crystal, space group, system, theory, volume in PBEsol [Å³ per atom], formation energy in PBEsol [eV per atom], experimental value
cubic ScZrPt₂, Fm3̄m, compare: mixture, DFT-PBEsol, 17.80, -1.059, -
Zr₂AlC MAX phase, P6₃/mmc, compare: mixture, DFT-PBEsol, 16.99, -0.707, -
orthorhombic LuY₂BeB₅, Amm2, compare: mixture, DFT-PBEsol, 12.13, -0.517, -
monoclinic RbKSn₄, Cm, compare: mixture, DFT-PBEsol, 33.69, -0.206, -
InZrS2, R3m, compare: mixture, DFT-PBEsol, 21.44, -1.186, -
Cu3Au-type PtCu₃, -, compare: elements, DFT-PBEsol, 12.33, -0.129, "formation enthalpy = -43.19 kJ/mol (powder, direct synthesis calorimetry)"